DFT results

Task: estimate the HSE06 result for triclinic Ag$_{16}$Cu$_{8}$PdO$_{4}$(PO$_{4}$)$_{7}$ (P1, no. 1).
Answer: theoretical bandgap energy 1.01 eV

Q: What does r2SCAN give for Hf15MoO32 (P1)?
A: The shear modulus G is 104 GPa and the Young modulus is 267 GPa.

Task: estimate the r2SCAN result for triclinic La$_{35}$LuMo$_{6}$O$_{72}$ (P1, no. 1).
Answer: enthalpy of formation -3.44 eV atom⁻¹

Task: estimate the RPBE result for a (01$\bar{1}$2)-oriented rhombohedral Sc$_{5}$Zr$_{3}$N$_{8}$ surface (R$\bar{3}$m, no. 166).
Answer: RPBE adsorption energy of N 0.93 eV

Task: estimate the HSE06+D3 result for monoclinic BiTeO$_{4}$ (Cc, no. 9).
Answer: enthalpy of formation -1.15 eV atom⁻¹

Q: What does HSE06 give for orthorhombic Ba$_{2}$(O$_{2}$)F$_{2}$ (Cmce, no. 64)?
A: The enthalpy of formation is -2.79 eV atom⁻¹.

Task: estimate the r2SCAN result for the (100) surface of ScZr3N4 (Pm-3m).
Answer: DFT-r2SCAN adsorption energy of atomic hydrogen -0.366 eV

Task: estimate the r2SCAN result for a (131)-oriented orthorhombic CaAg$_{2}$Bi$_{2}$ surface (Cmcm, no. 63) (remark: perhaps lowered by a distortion).
Answer: surface energy per unit area 0.52 J m⁻²

Task: estimate the r2SCAN+rVV10 result for Ag2HgSnTe2Se2 (No. 1) (spin-restricted).
Answer: enthalpy of formation -0.20 eV atom⁻¹

Q: What does r2SCAN+rVV10 give for rhombohedral La$_{2}$Al$_{17}$ (R$\bar{3}$m, no. 166)?
A: The crystal elongation from the Wulff construction is 1, the Wulff shape flatness is 1.008, the fractional area of the dominant set of symmetry-equivalent faces on the Wulff polyhedron is 20 %, the mean surface energy of the equilibrium morphology is 1.07 J m⁻², the E$_{f}$ of a 5 nm nanoparticle is -0.031 eV atom⁻¹ and the sphericity (Wulff construction) is 0.98.

Task: estimate the vdW-DF-cx result for hexagonal CsTlO$_{2}$ (P6$_{3}$/mmc, no. 194).
Answer: theoretical bandgap energy 1.11 eV

Q: What does derived from HSE06, and from the study of doping limits (r2SCAN, against HSE06's band edges) give for tetragonal MgGa$_{2}$SiN$_{4}$ (I$\bar{4}$2m, no. 121)?
A: The energy difference between the n-type and p-type doping limits is 2.09 eV.

Task: estimate the r2SCAN result for monoclinic Ba$_{2}$Ti$_{3}$Nb$_{4}$O$_{18}$ (P2$_{1}$/c, no. 14).
Answer: theoretical smallest direct gap 3.30 eV

Q: What does r2SCAN give for a (010)-oriented monoclinic Ta$_{6}$Nb$_{3}$Ru surface (P2$_{1}$/m, no. 11)?
A: The surface energy per unit area is 2.53 J m⁻².

Q: What does r2SCAN+rVV10 give for a (013)-oriented orthorhombic CdGaSnSb$_{3}$ surface (Imm2, no. 44)?
A: The surface energy per unit area is 0.51 J m⁻².

Q: What does r2SCAN give for γ-Li$_{3}$PS$_{4}$?
A: The mass density is 1.90 g/cm3, the decomposition energy (negative if stable) is -27 meV per atom and the cohesive energy (E$_{coh}$) is 3.57 eV atom⁻¹.

Q: What does r2SCAN give for tetragonal VZn$_{2}$ (I4/mmm, no. 139)?
A: The mass density is 7.28 g/cm3, the decomposition energy (negative if stable) is -23 meV per atom, the cohesive energy (E$_{coh}$) is 2.66 eV atom⁻¹ and the density of states at the Fermi level is 0.31 per eV per atom.

Task: estimate the PBEsol ΔSCF, scaled to measurement result for tetragonal YOF.
Answer: est. first 4f-to-5d transition energy of Ce(III) in absorption 3.52 eV

Task: estimate the r2SCAN, against HSE06's band edges result for the P interstitial in tetragonal Cu$_{2}$GaAlS$_{4}$ (I$\bar{4}$, no. 82).
Answer: donor level below the CBM 1.73 eV, acceptor ionization energy 1.53 eV and energy separation between the deepest defect level and the nearest band edge 1.07 eV

Task: estimate the r2SCAN result for cubic Bi$_{2}$Mn$_{2}$O$_{7}$ (Fd$\bar{3}$m, no. 227).
Answer: maximum local moment m$_{max}$ 2.50 Bohr magnetons, saturation magnetization 0.00 T and min(E$_{non}$-FM) − E$_{FM}$ -25 meV per magnetic atom

Q: What does r2SCAN give for MnAlSiO5 (Pnnm)?
A: The cell volume per atom is 11.5 Å³/atom.

Q: What does r2SCAN give for a neutral O-site vacancy in CaB$_{2}$O$_{4}$-I?
A: The ΔM$_{tot}$ per vacancy is 0.00 Bohr magnetons.

Q: What does HSEsol give for triclinic Sr$_{8}$Hg$_{7}$CdS$_{16}$ (P$\bar{1}$, no. 2)?
A: The theoretical bandgap energy is 2.98 eV.

Q: What does r2SCAN give for the (100) surface of Ca3AlO (Pm-3m) (remark: on the Ca2O side of (100), N next to Ca, H to Ca and O)?
A: The r2SCAN NH$_{3}$* dissociation barrier is 0.55 eV and the energy of the NH$_{3}$ dissociation transition state with the r2SCAN functional is -0.045 eV.